Computed values

[r2SCAN+rVV10] trigonal Se (space group P3221) (remark: without LO-TO splitting): highest optical phonon frequency at Γ = 230 1/cm [measured: highest zone-centre phonon 237 cm⁻¹ (Raman-active A1 mode)]
[SevenNet-l3i5 (machine-learned potential)] rock salt scandium(III) nitride (space group #225), -0.8% uniaxial strain along [110]: E(ε) − E(0) = 0.800 meV atom⁻¹, applied uniaxial stress (σ > 0 for tension) = -2.807 GPa
[DFT (LDA)] PtSTe (space group P63mc): formation energy per atom = -0.09 eV per atom
[DFT-PBEsol] Nb2AsP (space group #8): volume = 16.4 Å³ per atom
[PET-MAD-S 1.6 (machine-learned potential)] TaNb2C3 (space group #164), +3.6% uniaxial strain along [0001]: volume = 11.4 Å³ per atom
[PBE0@PBE] orthorhombic caesium lead bromide (space group #62): calculated bandgap energy = 4.38 eV
[rigid-ion Morse (force field)] Ba4Zr3SnO12 (space group P4/mmm), -1% biaxial strain in the (001) plane (remark: without LO-TO splitting): highest optical phonon frequency at Γ = 887 1/cm
[DFT-PBE] Li3CaMnN3 (space group #148): me* = 1.60 m₀
[DFT-PBE] MgZnSe2 (space group R3m): a = 4.145 Å, c-axis length = 20.36 Å, mass per unit volume = 4.072 g/cm³, mean nearest-neighbour distance = 2.512 Å, minimum nearest-neighbour distance for Zn = 2.483 Å
[DFT (LDA)] MgZn3O4 (space group #156), +1% biaxial strain in the (0001) plane, other dimensions held: E(ε) − E(0) = 2.504 meV atom⁻¹, average in-plane stress (tensile positive) = 3.394 GPa
[DFT-PBE] Hf2ZrNbO8 (space group #25): volume = 11.2 Å³ per atom
[DFT-HSE06] Sn3S5Se, sheet: calculated bandgap energy = 1.93 eV